Computed values

rVV10 gives triclinic C7H5Br2NO2 in P-1 (+3% strain applied along the [001] axis) a computed VBM–CBM gap of 2.58 eV.
LDA predicts that monoclinic Y6Ag4AlGa in C2/m has a mean density of states in a window of roughly ±0.4 eV centred on E_F of 0.888 states/eV per atom.
PET-MAD-S 1.6 (machine-learned potential) gives tetragonal Na2AgPS4 in I-4 a Hill shear modulus of 10.84 GPa, a modulus of elasticity (Hill average) of 29.43 GPa, a second-order elastic constant C11 of 58.17 GPa, a second-order elastic constant C12 of 30.11 GPa, a second-order elastic constant C13 of 25.82 GPa and a second-order elastic constant C33 of 38.81 GPa.
EV93 gives triclinic C6H22Br4N2Sn in P-1 (external pressure of 1 GPa) a harmonic average of the effective mass of holes over crystal directions of 2.821 m₀.
GFN1-xTB (tight binding) gives orthorhombic Ag12CuAu in Cmmm an average volume per atom of 18.6 A^3/atom.
HSE06 predicts that hexagonal Cs4RbKBi2 in P-6 has an E_f of -0.42 eV/atom.
MACE-MPA-0 (machine-learned potential) predicts that trigonal CsMnNiCl6 in P312 has a Hill shear modulus of 6.44 GPa, a modulus of elasticity (Hill average) of 17.25 GPa, a second-order elastic constant C11 of 33.61 GPa, a second-order elastic constant C12 of 20.45 GPa, a second-order elastic constant C13 of 8.67 GPa and a second-order elastic constant C33 of 24.68 GPa.
r2SCAN gives tetragonal Mn7Pd9 in I4/mmm (external pressure of 12 GPa) (remark: not the ground state) a magnetic moment of 2.00 μB per atom.
PBEsol predicts that Fe2Pd6Au in Fmmm (spins alternating (110) planes) has a ρ_calc of 12.21 g cm⁻³ and an average nearest-neighbor distance ⟨d_NN⟩ of 2.638 Å.
v2-sregTM gives rhombohedral Sn2MnTe4 in R-3m a magnetic moment of 0.54 μB per atom.
As measured, unstrained SrTa2O6 (phase not stated) has a band gap of 4.4 eV (powder). HSE06 gives SrTa2O6 in C2/m (+0.5% biaxial strain in the (100) plane) a computed VBM–CBM gap of 5.73 eV.
r2SCAN gives NiAs-type aluminium arsenide in P6_3/mmc (under biaxial strain of +1% in the (0001) plane) a strain perpendicular to the (0001) plane of -0.548 %.
rVV10 predicts that rhombohedral MnGeF4 in R-3m has an electron band mass of 0.63 m₀.
PBEsol predicts that trigonal Tm2O2Te in P-3m1 has a ρ_calc of 9.036 g cm⁻³, an average nearest-neighbor distance ⟨d_NN⟩ of 2.413 Å, a lattice parameter a of 3.738 Å, a c of 7.555 Å and a mean distance between the tellurium site and the 6 closest atoms of 3.237 Å.
As measured, unstrained SnSe (orthorhombic, distorted NaCl, Pnma) has a hole mass of 0.15 m_e. rev-vdW-DF2 gives α-stannous selenide (+0.75% strain applied along the [001] axis) a harmonic average of the effective mass of holes over crystal directions of 0.264 m₀, a strain energy per atom of 0.086 meV atom⁻¹ and a uniaxial stress (tension positive) of 0.162 GPa.
PBEsol predicts that In5Te6 in C2/m (-3% biaxial strain in the (010) plane) has an average volume per atom of 28.9 A^3/atom.
SevenNet-0 (machine-learned potential) predicts that La3ZnN in P4/mmm has a minimum optical phonon frequency ω_min at the Γ point (imaginary modes negative) of 62.58 cm⁻¹.
HSE06 predicts that tetragonal CdMnSn in P4/nmm (remark: not the ground state) has a mean density of states in a window of roughly ±0.4 eV centred on E_F of 0.289 states/eV per atom and a maximum site-projected spin moment of 4.432 Bohr magnetons.
PET-OMat-S (machine-learned potential) predicts that tetragonal Pt6ZnSb in P4/mmm (under biaxial strain of +2.4% in the (001) plane, other dimensions fixed) has a strain energy per atom of 21.75 meV atom⁻¹ and a mean in-plane normal stress in the tension-positive convention of 8.514 GPa.
In the lab, KNi2Se2 (I4/mmm) shows a volume of 20.49 Å³/atom (diffraction). SevenNet-l3i5 (machine-learned potential) gives tetragonal KNi2Se2 in I4/mmm an average volume per atom of 20.4 A^3/atom.
PBEsol gives hexagonal HoTeH in P-6m2 (remark: not the ground state) an E_f of -1.14 eV/atom.
r2SCAN+SOC gives baddeleyite-type TaNO (external pressure of 10 GPa) an electron band mass of 0.81 m₀.
LDA (VWN) gives orthorhombic copper dioxide in Cmcm a mean density of states in a window of roughly ±0.2 eV centred on E_F of 0.963 states/eV per atom.
r2SCAN predicts that orthorhombic WAu5Pd2 in Fmmm has a mean density of states in a window of roughly ±0.2 eV centred on E_F of 0.618 states/eV per atom.